Calculated properties

Ba2AgPtO6 (space group I4/m); r2SCAN; first moment of the normalized phonon density of states: 250 1/cm; Debye temperature ΘD based on the mean phonon frequency ⟨ω⟩: 480 K; width of the largest phonon bandgap: 32 1/cm; vibrational zero-point energy: 46.5 meV atom⁻¹; constant-volume specific heat capacity at 298 K: 0.318 kJ/(kg K)
KGaCl4 (space group No. 52); r2SCAN+rVV10; average K vibrational frequency ωav: 108 1/cm; average Ga vibrational frequency ωav: 196 1/cm; average Cl vibrational frequency ωav: 166 1/cm
CaNbSi2O7 (space group No. 5); r2SCAN; average Ca vibrational frequency ωav: 215 1/cm; average Nb vibrational frequency ωav: 236 1/cm; average Si vibrational frequency ωav: 585 1/cm; average O vibrational frequency ωav: 492 1/cm
Cu2O(SeO3) (space group No. 14); r2SCAN; average Cu vibrational frequency ωav: 205 1/cm; average Se vibrational frequency ωav: 258 1/cm; average O vibrational frequency ωav: 443 1/cm
MnAlO3 (space group No. 2); r2SCAN+U; average Mn vibrational frequency ωav: 284 1/cm; average Al vibrational frequency ωav: 411 1/cm; average O vibrational frequency ωav: 490 1/cm
Ni2ZrSb (space group No. 194); r2SCAN; average Ni vibrational frequency ωav: 162 1/cm; average Zr vibrational frequency ωav: 152 1/cm; average Sb vibrational frequency ωav: 147 1/cm
Nb3SiC (space group No. 63); r2SCAN; average Nb vibrational frequency ωav: 199 1/cm; average Si vibrational frequency ωav: 345 1/cm; average C vibrational frequency ωav: 571 1/cm
Cu3O2F2 (space group No. 14); r2SCAN; average Cu vibrational frequency ωav: 205 1/cm; average O vibrational frequency ωav: 484 1/cm; average F vibrational frequency ωav: 244 1/cm
luzonite-type In3GaAs4 (space group P-43m); r2SCAN+rVV10; first moment of the normalized phonon density of states: 155 1/cm; Debye temperature ΘD based on the mean phonon frequency ⟨ω⟩: 297 K; width of the largest phonon bandgap: 0 1/cm; vibrational zero-point energy: 28.8 meV atom⁻¹; constant-volume specific heat capacity at 298 K: 0.264 kJ/(kg K)
CaZn2Ti2O7 (space group Imm2); r2SCAN; average Ca vibrational frequency ωav: 200 1/cm; average Zn vibrational frequency ωav: 174 1/cm; average Ti vibrational frequency ωav: 352 1/cm; average O vibrational frequency ωav: 430 1/cm
Ca2PtGe3 (space group No. 191); r2SCAN; average Ca vibrational frequency ωav: 154 1/cm; average Pt vibrational frequency ωav: 96 1/cm; average Ge vibrational frequency ωav: 162 1/cm
Ba6ZrS8 (space group No. 225); r2SCAN+rVV10; average Ba vibrational frequency ωav: 89 1/cm; average Zr vibrational frequency ωav: 148 1/cm; average S vibrational frequency ωav: 198 1/cm
Cs2GeF6 (space group No. 225); r2SCAN; average Cs vibrational frequency ωav: 61 1/cm; average Ge vibrational frequency ωav: 306 1/cm; average F vibrational frequency ωav: 306 1/cm
C15 ZrCo2 (space group Fd-3m); r2SCAN; average Zr vibrational frequency ωav: 139 1/cm; average Co vibrational frequency ωav: 204 1/cm
cinnabar (HgS) (space group P3221); r2SCAN+rVV10; average Hg vibrational frequency ωav: 70 1/cm; average S vibrational frequency ωav: 238 1/cm
Ba3NiON2 (space group No. 123); r2SCAN; average Ba vibrational frequency ωav: 92 1/cm; average Ni vibrational frequency ωav: 208 1/cm; average O vibrational frequency ωav: 209 1/cm; average N vibrational frequency ωav: 376 1/cm
RbV(SO4)2 (space group R-3); r2SCAN+U; average Rb vibrational frequency ωav: 72 1/cm; average V vibrational frequency ωav: 294 1/cm; average S vibrational frequency ωav: 683 1/cm; average O vibrational frequency ωav: 514 1/cm
Na3GaF6 (space group P21/c); r2SCAN; average Na vibrational frequency ωav: 196 1/cm; average Ga vibrational frequency ωav: 262 1/cm; average F vibrational frequency ωav: 288 1/cm
CaCuAs (space group No. 194); r2SCAN; first moment of the normalized phonon density of states: 155 1/cm; Debye temperature ΘD based on the mean phonon frequency ⟨ω⟩: 298 K; width of the largest phonon bandgap: 0 1/cm; vibrational zero-point energy: 28.9 meV atom⁻¹; constant-volume specific heat capacity at 298 K: 0.398 kJ/(kg K)
Mn2PtSe6 (space group No. 12); r2SCAN+rVV10; first moment of the normalized phonon density of states: 167 1/cm; Debye temperature ΘD based on the mean phonon frequency ⟨ω⟩: 320 K; width of the largest phonon bandgap: 9 1/cm; vibrational zero-point energy: 31.0 meV atom⁻¹; constant-volume specific heat capacity at 298 K: 0.271 kJ/(kg K)
TaS2 (space group No. 166); r2SCAN+rVV10; average Ta vibrational frequency ωav: 117 1/cm; average S vibrational frequency ωav: 293 1/cm
La2Te2S (space group Cmc21); r2SCAN+rVV10; average La vibrational frequency ωav: 102 1/cm; average Te vibrational frequency ωav: 92 1/cm; average S vibrational frequency ωav: 228 1/cm
NaSmTe2 (space group R-3m); r2SCAN+rVV10; average Na vibrational frequency ωav: 130 1/cm; average Sm vibrational frequency ωav: 96 1/cm; average Te vibrational frequency ωav: 95 1/cm
B20 CoGe (space group P213); r2SCAN; first moment of the normalized phonon density of states: 194 1/cm; Debye temperature ΘD based on the mean phonon frequency ⟨ω⟩: 373 K; width of the largest phonon bandgap: 0 1/cm; vibrational zero-point energy: 36.1 meV atom⁻¹; constant-volume specific heat capacity at 298 K: 0.350 kJ/(kg K); vs measured: Debye temperature 403 K (calorimetric, T^3 term of the low-temperature heat capacity)
CaNb2O4 (space group No. 57); r2SCAN; average Ca vibrational frequency ωav: 228 1/cm; average Nb vibrational frequency ωav: 288 1/cm; average O vibrational frequency ωav: 467 1/cm
Sr4GeN4 (space group P21/c); r2SCAN; average Sr vibrational frequency ωav: 136 1/cm; average Ge vibrational frequency ωav: 245 1/cm; average N vibrational frequency ωav: 399 1/cm
Cr2S3 (space group P21/m); r2SCAN; average Cr vibrational frequency ωav: 226 1/cm; average S vibrational frequency ωav: 271 1/cm
Ca4PdO6 (space group No. 167); r2SCAN; average Ca vibrational frequency ωav: 221 1/cm; average Pd vibrational frequency ωav: 270 1/cm; average O vibrational frequency ωav: 392 1/cm
BaMgSnSb2 (space group No. 36); r2SCAN+rVV10; average Ba vibrational frequency ωav: 74 1/cm; average Mg vibrational frequency ωav: 206 1/cm; average Sn vibrational frequency ωav: 84 1/cm; average Sb vibrational frequency ωav: 94 1/cm
SrTi(PO4)2 (space group C2/c); r2SCAN; average Sr vibrational frequency ωav: 116 1/cm; average Ti vibrational frequency ωav: 328 1/cm; average P vibrational frequency ωav: 639 1/cm; average O vibrational frequency ωav: 507 1/cm
RhAsSe (space group No. 198); r2SCAN; average Rh vibrational frequency ωav: 197 1/cm; average As vibrational frequency ωav: 212 1/cm; average Se vibrational frequency ωav: 199 1/cm
Y(SeO4)F (space group No. 12); r2SCAN; average Y vibrational frequency ωav: 188 1/cm; average Se vibrational frequency ωav: 351 1/cm; average O vibrational frequency ωav: 448 1/cm; average F vibrational frequency ωav: 283 1/cm